crystal & space group & system & experimental value & functional & remark & result \\
\hline
RuW & Imma & - & - & MACE-MPA-0 (machine-learned potential) & - & V/N 15 Å^3/atom \\
Ni6PtCo & P4/mmm & - & - & EAM (force field) & without LO-TO splitting & maximum zone-center phonon frequency (no LO-TO splitting) 308 1/cm \\
Al2ScYN4 & Pmm2 & - & - & LDA & - & ΔHf -1.7 eV per atom \\
GeSi5N8 & Pm & biaxially strained by -2.4% in the (001) plane & - & GGA-PBEsol & - & calculated bandgap energy 4.0 eV \\
In2AlP2As & I-4m2 & - & - & LDA & - & V/N 24 Å^3/atom \\
SnCs2GeCl6 & P4/mmm & - & - & LDA & without LO-TO splitting & maximum zone-center phonon frequency (no LO-TO splitting) 250 1/cm \\
MoIrLi2O6 & R3 & - & - & GGA-PBEsol & - & ΔHf -1.7 eV per atom \\
MnMg5Se2Te4 & Cm & - & - & MACE-MPA-0 (machine-learned potential) & without LO-TO splitting & maximum zone-center phonon frequency (no LO-TO splitting) 256 1/cm \\
PtLi & Pm-3m & - & PtLi (P-6m2): volume = 13.62 Å³/atom (diffraction) & optB86b-vdW & - & V/N 13 Å^3/atom \\
Mg2CdGe3O6 & Cm & - & - & r²SCAN & - & ΔHf -1.7 eV per atom \\
AuCo3Na2 & P63/mmc & - & - & GGA-PBE & - & lattice parameter along the a axis 4.914 angstrom; c lattice constant 9.134 angstrom \\
CdMg2ZnO4 & Amm2 & +2.4% biaxial strain in the (001) plane, other dimensions held & - & PET-OMAD-S (machine-learned potential) & - & strain energy 11.70 meV per atom; average in-plane normal stress (+ tensile, − compressive) 5.557 GPa \\
Ti3ZrO8 & Cm & - & - & vdW-DF-C09 & - & calculated Eg^dir 2.614 eV \\
CoCaBO4 & Ccc2 & - & - & r²SCAN & - & largest single-site spin moment (m_max) 2.860 Bohr magnetons \\
Cr2SeTe & Amm2 & - & - & GGA-PBEsol & - & DOS near EF (about ±0.4 eV) 0.686 states/eV per atom; largest single-site spin moment (m_max) 3.120 Bohr magnetons \\
VWO4 & Cmmm & collinear AFM, moments changing sign from one (010) plane to the next & - & vdW-DF2 & - & magnetization M 0.0 μB per atom \\
Ge3Si3N8 & P31c & - & - & GGA-PBEsol & - & directionally averaged hole effective mass (harmonic mean) 1.390 m₀ \\
NiPtCo & Imm2 & +0.75% axial strain in the [100] direction & - & GGA-PBEsol & - & DOS near EF (about ±0.2 eV) 0.964 states/eV per atom; ⟨vF⟩ 3.187 10⁵ m/s; spin polarization P close to the Fermi level -61.10 %; largest single-site spin moment (m_max) 1.829 Bohr magnetons; strain energy 0.726 meV per atom; σ_uniaxial (tensile > 0) 2.549 GPa \\
NbZrC & P3m1 & - & - & SevenNet-l3i5 (machine-learned potential) & - & incompressibility 150 GPa \\
W3MoSe6Te2 & - & 2D form, in-plane uniaxial ε = +2%, ⊥ shortest lattice translation & - & GGA-PBE & - & calculated bandgap energy 1.4 eV \\
tantalum carbide & P63/mmc & - & TaC (NaCl type, Fm-3m): formation enthalpy = -34.2 kcal/mol (298 K) & PET-OMat-S (machine-learned potential) & - & ΔHf -0.5 eV per atom \\
NbTaSb2 & Imm2 & - & - & r²SCAN & - & ΔHf -0.1 eV per atom \\
gallium(II) sulfide & P63/mmc & starting prototype: NiAs & - & PBE+D3(BJ) & - & V/N 18 Å^3/atom \\
ilmenite FeTiO3 & - & biaxially strained by -1.2% in the (0001) plane & unstrained FeTiO3 (R-3): volume = 10.53 Å³/atom (diffraction) & GGA-PBE & - & V/N 10 Å^3/atom \\
PtBaSb & P-6m2 & - & - & RPBE & doubtful: it includes the strain energy of another functional's geometry & ΔHf -0.9 eV per atom \\
titanium disulfide & P-3m1 & - & - & r²SCAN+rVV10 & - & DOS near EF (about ±0.2 eV) 0.102 states/eV per atom \\
Hf2ZrC3 & P21/m & - & - & LDA & doubtful: it includes the strain energy of another functional's geometry & ΔHf -1.0 eV per atom \\
zirconium diselenide & P-3m1 & - & - & PBE+D3(BJ) & - & C44 15.39 GPa \\
Mo4SeS7 & Cm & - & - & r²SCAN & - & calculated Eg^dir 1.527 eV \\
In2B4As3P3 & Amm2 & - & - & PET-OMat-S (machine-learned potential) & doubtful: it includes the strain energy of another functional's geometry & ΔHf 0.2 eV per atom \\
CuAu-ordered Ga2SbAs & P-4m2 & -0.5% biaxial strain in the (001) plane & - & RPBE+SOC & - & strain energy 0.367 meV per atom; average in-plane normal stress (+ tensile, − compressive) -0.428 GPa \\
CsSn2Br5 & I4/mcm & - & a = 8.483, c = 15.28 Å (diffraction) & GGA-PBE & - & D_calc 4.277 g/cm³; average nearest-neighbor distance 2.942 angstrom; lattice parameter along the a axis 8.608 angstrom; c lattice constant 16.14 angstrom; mean distance between the tin site and the 8 closest atoms 3.264 angstrom \\